Calculated properties

GGA-PBE gives orthorhombic IrOS in Cmmm a unit-cell parameter a of 6.415 Å, a unit-cell parameter b of 7.698 Å, a unit-cell edge length c of 3.401 Å, a crystal density of 9.503 g/cc and a mean distance to the closest neighbouring atom of 2.121 Å.
GGA-PBEsol gives rhombohedral ordered Sn0.25Ge0.75Te in R-3m a unit-cell parameter a of 4.237 Å, a unit-cell edge length c of 41.70 Å, a crystal density of 6.509 g/cc, a mean distance to the closest neighbouring atom of 2.981 Å, a min. Ge–1NN distance of 2.960 Å and a largest Ge–ligand distance in the first coordination shell of 2.965 Å.
GGA-PBEsol gives monoclinic TiMoSi2 in P2_1/m (-1.2% strain applied along the [001] axis) a unit-cell parameter a of 4.843 Å, a unit-cell parameter b of 4.002 Å, a unit-cell edge length c of 5.829 Å, a crystal density of 5.880 g/cc, a mean distance to the closest neighbouring atom of 2.507 Å and a min. Mo–1NN distance of 2.519 Å.
GGA-PBE predicts that tetragonal ordered Ge0.5Si2.5N4 in I-4 (biaxially strained by -3% in the (001) plane) has a unit-cell parameter a of 6.340 Å, a unit-cell edge length c of 6.800 Å, a crystal density of 3.950 g/cc, a mean distance to the closest neighbouring atom of 1.741 Å, a min. N–1NN distance of 1.722 Å and a largest N–ligand distance in the first coordination shell of 1.835 Å.
r²SCAN predicts that hexagonal Cd3B2Ge3C2 in P-6m2 (P = 4.5 GPa) has a unit-cell parameter a of 3.564 Å, a unit-cell edge length c of 13.60 Å, a crystal density of 6.668 g/cc, a mean distance to the closest neighbouring atom of 2.171 Å, a min. B–1NN distance of 2.155 Å and a largest B–ligand distance in the first coordination shell of 2.155 Å.
GGA-PBEsol gives Li2TaNbO6 in R-3 (-3% uniaxial strain along [11-20]) a unit-cell parameter a of 5.143 Å, a unit-cell edge length c of 13.86 Å, a crystal density of 6.128 g/cc, a mean distance to the closest neighbouring atom of 1.955 Å, a min. Nb–1NN distance of 1.964 Å and a largest Nb–ligand distance in the first coordination shell of 1.984 Å.
GGA-PBEsol gives tetragonal PtCu3Al4 in P4/mmm a unit-cell parameter a of 3.092 Å, a unit-cell edge length c of 11.25 Å, a crystal density of 7.620 g/cc, a mean distance to the closest neighbouring atom of 2.589 Å, a min. Pt–1NN distance of 2.630 Å and a largest Pt–ligand distance in the first coordination shell of 3.092 Å.
GGA-PBEsol gives rhombohedral GaAl4As4Sb in R3m a unit-cell parameter a of 4.075 Å, a unit-cell edge length c of 49.94 Å, a crystal density of 4.155 g/cc and a mean distance to the closest neighbouring atom of 2.471 Å.
GGA-PBEsol gives orthorhombic KBiHf2O6 in Amm2 (biaxially strained by +1.5% in the (100) plane) a unit-cell parameter a of 8.154 Å, a unit-cell parameter b of 5.835 Å, a unit-cell edge length c of 5.977 Å, a crystal density of 8.186 g/cc, a mean distance to the closest neighbouring atom of 2.130 Å and a min. Hf–1NN distance of 2.007 Å.
GGA-PBE predicts that rhombohedral Ba2HgB2O6 in R-3m (P = 7.5 GPa) has a unit-cell parameter a of 5.449 Å, a unit-cell edge length c of 17.23 Å, a crystal density of 6.665 g/cc, a mean distance to the closest neighbouring atom of 1.722 Å, a min. Ba–1NN distance of 2.763 Å and a largest Ba–ligand distance in the first coordination shell of 3.178 Å.
r2SCAN+D3(BJ) predicts that monoclinic zirconium(IV) chloride (ZrCl4) in P2/c (P = 6 GPa) has a unit-cell parameter a of 5.863 Å, a unit-cell parameter b of 6.782 Å, a unit-cell edge length c of 5.914 Å, a crystal density of 3.483 g/cc and a mean distance to the closest neighbouring atom of 2.367 Å. In the lab, ZrCl4 (monoclinic, P2/c) at ambient pressure shows a density of 2.8 g/cm³.
GGA-PBEsol gives tetragonal Cd3S2Se in I-4m2 a unit-cell parameter a of 4.187 Å, a unit-cell edge length c of 17.73 Å, a crystal density of 5.131 g/cc and a mean distance to the closest neighbouring atom of 2.549 Å.
GGA-PBEsol gives tetragonal La2FeAlO6 in P4/mmm (P = 8 GPa) a unit-cell parameter a of 3.734 Å, a unit-cell edge length c of 7.513 Å, a crystal density of 7.239 g/cc, a mean distance to the closest neighbouring atom of 2.018 Å, a min. Al–1NN distance of 1.854 Å and a largest Al–ligand distance in the first coordination shell of 1.867 Å.
PBE+D3(BJ) gives tetragonal CuAlF2Cl2 in P4mm a unit-cell parameter a of 3.566 Å, a unit-cell edge length c of 8.025 Å, a crystal density of 3.245 g/cc and a mean distance to the closest neighbouring atom of 1.979 Å.
GGA-PBE gives monoclinic Bi2Se3O10 in C2/c (biaxially strained by -2.4% in the (001) plane) a unit-cell parameter a of 15.78 Å, a unit-cell parameter b of 7.692 Å, a unit-cell edge length c of 8.171 Å, a crystal density of 5.868 g/cc, a mean distance to the closest neighbouring atom of 1.789 Å and a min. Bi–1NN distance of 2.254 Å. In experiments on Bi2Se3O10 (C2/c), b = 7.438 Å (single crystal, 173 K, single-crystal X-ray diffraction, on the paper's own axes).
GGA-PBE gives chalcopyrite copper indium ditelluride (biaxially strained by +0.75% in the (110) plane) a unit-cell parameter a of 6.301 Å, a unit-cell edge length c of 12.73 Å, a crystal density of 5.697 g/cc, a mean distance to the closest neighbouring atom of 2.678 Å, a min. Te–1NN distance of 2.615 Å and a largest Te–ligand distance in the first coordination shell of 2.874 Å. In experiments on unstrained CuInTe2 (I-42d), a = 6.179, c = 12.36 Å. In experiments on unstrained CuInTe2 (chalcopyrite, I-42d), the density is 6 g/cm³.
GGA-PBEsol predicts that trigonal ordered ZnS0.875Se0.125 in P3m1 has a unit-cell parameter a of 3.811 Å, a unit-cell edge length c of 24.97 Å, a crystal density of 4.371 g/cc and a mean distance to the closest neighbouring atom of 2.327 Å.
GGA-PBE predicts that rhombohedral PbTiN2 in R-3m (P = 8 GPa) has a unit-cell parameter a of 3.146 Å, a unit-cell edge length c of 17.71 Å, a crystal density of 9.290 g/cc, a mean distance to the closest neighbouring atom of 2.234 Å, a min. Pb–1NN distance of 2.617 Å and a largest Pb–ligand distance in the first coordination shell of 2.617 Å.
DFT-LDA predicts that monoclinic TaNbTiVO8 in Cm has a unit-cell parameter a of 12.28 Å, a unit-cell parameter b of 3.856 Å, a unit-cell edge length c of 6.544 Å, a crystal density of 5.621 g/cc, a mean distance to the closest neighbouring atom of 1.878 Å and a cell angle beta (conventional cell) of 107.3 degrees.
rev-vdW-DF2 predicts that tetragonal Cu2CdPbO4 in P4mm has a unit-cell parameter a of 3.901 Å, a unit-cell edge length c of 7.698 Å, a crystal density of 7.239 g/cc and a mean distance to the closest neighbouring atom of 2.053 Å.
GGA-PBEsol gives tetragonal PbZnO2 in P4/nmm a unit-cell parameter a of 3.981 Å, a unit-cell edge length c of 8.924 Å, a crystal density of 7.154 g/cc, a mean distance to the closest neighbouring atom of 2.164 Å, a min. Pb–1NN distance of 2.318 Å and a largest Pb–ligand distance in the first coordination shell of 2.318 Å.
GGA-PBEsol gives MoHf2C3 in P63mc (+1.5% uniaxial strain along [11-20]) a unit-cell parameter a of 3.545 Å, a unit-cell edge length c of 15.56 Å, a crystal density of 9.466 g/cc, a mean distance to the closest neighbouring atom of 2.054 Å, a min. Hf–1NN distance of 2.119 Å and a largest Hf–ligand distance in the first coordination shell of 2.298 Å.
GGA-PBEsol predicts that cubic mercurous oxide (Hg2O) in Pn-3m has a unit-cell parameter a of 5.148 Å, a crystal density of 10.16 g/cc and a mean distance to the closest neighbouring atom of 2.229 Å.
PBE+U gives filled skutterudite EuPt4Ge12 a unit-cell parameter a of 8.755 Å. In the lab, it shows a = 8.643 Å (filled skutterudite).
r²SCAN gives monoclinic MgMo4Al in C2/m (biaxially strained by +2.4% in the (001) plane) a unit-cell parameter a of 9.919 Å, a unit-cell parameter b of 3.335 Å, a unit-cell edge length c of 6.427 Å, a crystal density of 7.270 g/cc, a mean distance to the closest neighbouring atom of 2.672 Å and a min. Mg–1NN distance of 2.868 Å.
GGA-PBEsol predicts that trigonal VSiC2 in P3m1 (biaxially strained by -1.6% in the (0001) plane) has a unit-cell parameter a of 3.057 Å, a unit-cell edge length c of 10.46 Å, a crystal density of 4.042 g/cc, a mean distance to the closest neighbouring atom of 1.886 Å, a min. V–1NN distance of 1.905 Å and a largest V–ligand distance in the first coordination shell of 1.997 Å.
GGA-PBE predicts that Pb2TiSiO6 in P4/mmm (at 2.5 GPa) has a unit-cell parameter a of 5.374 Å, a unit-cell edge length c of 3.924 Å, a crystal density of 8.592 g/cc, a mean distance to the closest neighbouring atom of 2.029 Å, a min. Pb–1NN distance of 2.687 Å and a largest Pb–ligand distance in the first coordination shell of 2.733 Å.
r²SCAN gives η2-AlCu (+1.5% strain applied along the [001] axis) a unit-cell parameter a of 12.00 Å, a unit-cell parameter b of 4.051 Å, a unit-cell edge length c of 6.957 Å, a crystal density of 5.452 g/cc, a mean distance to the closest neighbouring atom of 2.456 Å and a min. Al–1NN distance of 2.379 Å. Measurements on unstrained AlCu (η, C2/m) find a density of 5.31 g/cm³.
PBE+D3(BJ) predicts that trigonal ZrSnS3Te in P3m1 (biaxially strained by -1% in the (0001) plane) has a unit-cell parameter a of 3.683 Å, a unit-cell edge length c of 24.32 Å, a crystal density of 5.042 g/cc, a mean distance to the closest neighbouring atom of 2.628 Å, a min. Te–1NN distance of 2.910 Å and a largest Te–ligand distance in the first coordination shell of 2.932 Å.
GGA-PBEsol gives hexagonal trirubidium antimonide in P6_3/mmc (biaxially strained by -2.4% in the (0001) plane) a unit-cell parameter a of 6.138 Å, a unit-cell edge length c of 11.22 Å, a crystal density of 3.432 g/cc, a mean distance to the closest neighbouring atom of 3.639 Å, a min. Sb–1NN distance of 3.544 Å and a largest Sb–ligand distance in the first coordination shell of 4.009 Å. As measured, unstrained Rb3Sb (Na3As type, P63/mmc) has a = 6.29, c = 11.17 Å. As measured, unstrained Rb3Sb (cubic) has a density of 3.64 g/cm³ (X-ray density).
r²SCAN predicts that tetragonal NbZr3O8 in I4/mmm has a unit-cell parameter a of 5.063 Å, a unit-cell edge length c of 10.12 Å, a crystal density of 6.331 g/cc, a mean distance to the closest neighbouring atom of 2.179 Å, a min. O–1NN distance of 2.173 Å and a largest O–ligand distance in the first coordination shell of 2.199 Å.
GGA-PBE gives monoclinic Pd2GeBi in Cm (+1% strain applied along the [100] axis) a unit-cell parameter a of 7.124 Å, a unit-cell parameter b of 8.479 Å, a unit-cell edge length c of 5.419 Å, a crystal density of 10.55 g/cc, a mean distance to the closest neighbouring atom of 2.711 Å and a min. Ge–1NN distance of 2.633 Å.